PBE gives B3Co7Sm2 (P6/mmm) an atomic volume of 11.9 Å³ per atom. Experiment gives B3Co7Sm2 (P6/mmm) a volume of 12.03 Å³/atom (diffraction).
r²SCANh gives CsNiI3 (P63/mmc) a calculated VBM–CBM gap of 2.39 eV. Measurements on it find an optical gap of 1.47 eV (powder, diffuse reflectance).
PBEsol predicts that Hf2O8TiZr (Pm) (-0.8% isotropic strain within the (001) plane) (remark: doubtful) has an electron effective mass m* of 3.14 m₀.
PBE predicts that rock salt magnesium selenide has a Hill-averaged shear modulus G_H of 41.73 GPa, a VRH Young's modulus of 102.0 GPa, an elastic stiffness coefficient c11 of 115.2 GPa, an elastic stiffness coefficient c12 of 34.17 GPa and an elastic stiffness coefficient c44 of 42.54 GPa.
PBE predicts that ZnO (zinc oxide) (F-43m) (biaxially strained by -1.5% in the (111) plane, cell otherwise fixed) has a strain energy E_s of 5.369 meV/atom and a mean in-plane normal stress in the tension-positive convention of -4.808 GPa.
PBEsol predicts that Ba2CrMgO6 (P4/mmm) has an E_f of -2.34 eV atom⁻¹.
LDA predicts that a sheet of Ge2SeTe (+3% biaxial strain in its plane) has a hole effective mass (harmonic mean over directions) of 0.142 m₀, a strain energy E_s of 15.54 meV/atom and an average in-plane stress (tensile positive) of 3.878 N/m.
MACE-MPA-0 (machine-learned potential) predicts that FeSi-type RuSi (P213) has an atomic volume of 13.2 Å³ per atom.
r2SCAN gives chalcopyrite silver gallium telluride an elastic stiffness coefficient c33 of 59.66 GPa, an elastic stiffness coefficient c44 of 24.73 GPa, a VRH Poisson's ratio of 0.327, a polycrystalline P-wave velocity of 3.478 km s⁻¹, a polycrystalline shear wave velocity of 1.762 km s⁻¹ and a Debye temperature from elastic constants of 188.1 K. Experimentally, it has a longitudinal speed of sound of 2.99 km/s and a Debye temperature of 182 K (calorimetric, low-temperature heat capacity).
HSE06 predicts that BaMgSeTe (R3m) has a calculated minimum direct band gap of 2.486 eV.
PBE+U gives CaO2Zn (R-3m) (at 12 GPa) a calculated VBM–CBM gap of 3.68 eV.
r2SCAN predicts that GaN2Y (P3m1) has an atomic volume of 14.8 Å³ per atom.